1. hexagonal AgBPb (P6₃/mmc, No. 194): PBEsol calculated bandgap 0.00 eV
2. hexagonal NaBe₃MnF₉ (P6̄c2, No. 188): PBE+U atomic volume 12.9 Å^3/atom
3. Na2NI (P-6m2), on the lattice of Na2NBr: r2SCAN calculated bandgap 0.00 eV
4. cubic RbKCa₂F₆ (Fm3̄m, No. 225), uniaxially strained by +3% along [001]: r²SCAN+D4 average electron effective mass 0.54 m_0
5. monoclinic SnGe₇S₂Se₆ (Pm, No. 6), +1.6% biaxial strain parallel to (001), zero out-of-plane strain: PBE0@PBE calculated bandgap 1.88 eV
6. Zr2Ni (I4/mcm), at 2 GPa: PBEsol unit cell dimension a 6.395 Å, lattice parameter c 5.115 Å, calculated density 7.657 g cm⁻³, nearest-neighbor distance averaged over all atoms 2.662 Å, smallest first-neighbour distance of zirconium 2.715 Å, maximum distance from Zr to its first-shell neighbors 3.386 Å; vs experimental value: Zr2Ni (I4/mcm) at ambient pressure: density 7.234 g/cm³ (single crystal, 293 K); Zr2Ni (I4/mcm) at ambient pressure: a = 6.49, c = 5.252 Å
7. NaCl-type HfC, ε_biax = +0.5% in the (110) plane: MS2 density of states N(E) averaged over approximately EF ± 0.2 eV 0.133 states/eV per atom
8. orthorhombic GeTi₂O₆ (C222, No. 21): r2SCAN (remark: doubtful) average electron effective mass 1.54 m_0
9. orthorhombic NbSi (Cmmm, No. 65): r2SCAN density of states N(E) averaged over approximately EF ± 0.2 eV 0.477 states/eV per atom, Fermi velocity averaged over the Fermi surface 7.912 10⁵ m/s
10. face-centered cubic Au: PBE density of states N(E) averaged over approximately EF ± 0.2 eV 0.293 states/eV per atom, Fermi velocity averaged over the Fermi surface 13.24 10⁵ m/s, polycrystalline shear modulus in the Voigt-Reuss-Hill approximation 19.49 GPa, polycrystalline Young's modulus (Hill) 55.87 GPa, elastic tensor component C11 154.7 GPa, elastic tensor component C12 132.2 GPa; vs experimental value: shear modulus 27.8 GPa (298 K), Young's modulus 78 GPa (isotropic), C11 186 GPa (fcc, single crystal, 298 K), C12 164 GPa (single crystal, 298 K, adiabatic)
11. β-SnSe, uniaxially strained by -3% along [100]: rev-vdW-DF2 maximum distance from Se to its first-shell neighbors 3.008 Å, average lateral strain 0.948 %
12. tetragonal Ga₃PSb₂ (I4̄m2, No. 119): MACE-MPA-0 (machine-learned potential) polycrystalline shear modulus in the Voigt-Reuss-Hill approximation 29.26 GPa, polycrystalline Young's modulus (Hill) 74.76 GPa, elastic tensor component C11 96.26 GPa, elastic tensor component C12 21.41 GPa, elastic tensor component C13 45.63 GPa, elastic tensor component C33 88.60 GPa
13. tetragonal RuFe₂Pd (P4/mmm, No. 123), ε_biax = -1.5% in the (100) plane: PBEsol (remark: not the ground state) density of states N(E) averaged over approximately EF ± 0.2 eV 1.614 states/eV per atom, spin polarization P close to the Fermi level -25.57 %, maximum site-projected spin moment 2.754 Bohr magnetons, strain energy per atom 1.221 meV per atom, mean in-plane normal stress in the tension-positive convention -0.777 GPa
14. trigonal Al₃As₂Sb (P3m1, No. 156), ε_biax = +0.5% in the (101̄0) plane: r²SCAN+rVV10 calculated minimum direct energy gap 1.103 eV
15. Ga4Al2P3Sb3 (P-4m2), +2.4% uniaxial strain along [110]: GW (G0W0@PBE) calculated minimum direct energy gap 0.747 eV
16. ScGa2AlO6 (R3), +3% biaxial strain in the (0001) plane, other dimensions held: HSEsol calculated minimum direct energy gap 4.616 eV
17. monoclinic W₃NbS₄Te₄ (Pm, No. 6), ε_biax = -2.4% in the (010) plane: PBE+D3(BJ) calculated bandgap 0.00 eV
18. orthorhombic Ba₂VRuO₆ (Fmmm, No. 69): PBE+U formation enthalpy -2.54 eV/atom
19. Hf4InAlC2 (P-6m2): PBE atomic volume 17.3 Å^3/atom
20. orthorhombic YTaO₄ (Pmn2₁, No. 31): PET-OMAD-S (machine-learned potential) atomic volume 21.7 Å^3/atom; vs experimental value: YTaO4 (P2/c): volume 12.25 Å³/atom (diffraction)
21. rhombohedral GeGa₂Te₄ (R3̄m, No. 166): rev-vdW-DF2 unit cell dimension a 4.092 Å, lattice parameter c 39.39 Å, calculated density 6.299 g cm⁻³, nearest-neighbor distance averaged over all atoms 2.815 Å, smallest first-neighbour distance of germanium 2.915 Å, maximum distance from Ge to its first-shell neighbors 2.915 Å
22. trigonal Ga₂YB₃As₆ (P3m1, No. 156): PBE+D2 density of states N(E) averaged over approximately EF ± 0.4 eV 0.505 states/eV per atom
23. cubic ordered Ta₀.₅Nb₀.₅ (Pm3̄m, No. 221), at a pressure of 4 GPa: PET-OMat-S (machine-learned potential) longitudinal wave speed cL in a polycrystal 4.163 km s⁻¹, transverse wave speed cT in a polycrystalline solid 1.279 km s⁻¹, Debye temperature ΘD from the average sound velocity 165.9 K; vs experimental value: Ta0.5Nb0.5 (alloy, Im-3m) at ambient pressure: Debye temperature 260 K (calorimetric, low-temperature specific heat)
24. cubic ScRu (Pm3̄m, No. 221), lattice fixed to that of ScPt: PBE density of states N(E) averaged over approximately EF ± 0.2 eV 1.083 states/eV per atom, Fermi velocity averaged over the Fermi surface 4.542 10⁵ m/s, polycrystalline shear modulus in the Voigt-Reuss-Hill approximation 40.18 GPa, polycrystalline Young's modulus (Hill) 106.2 GPa, elastic tensor component C11 178.9 GPa, elastic tensor component C12 58.60 GPa; vs experimental value: unstrained ScRu (B2, Pm-3m): Young's modulus 155 GPa